{"compound": "bcc Mo", "system": "[001], [110] shear strain component = +4.5%", "method": "PBEsol", "electron-phonon coupling constant λ": 0.434, "electron mean free path at room temperature [nm]": 12.53, "experiment": "unstrained Mo (Im-3m): electron–phonon coupling constant = 0.41 (by McMillan's formula, inverted McMillan formula from Tc and the Debye temperature)"}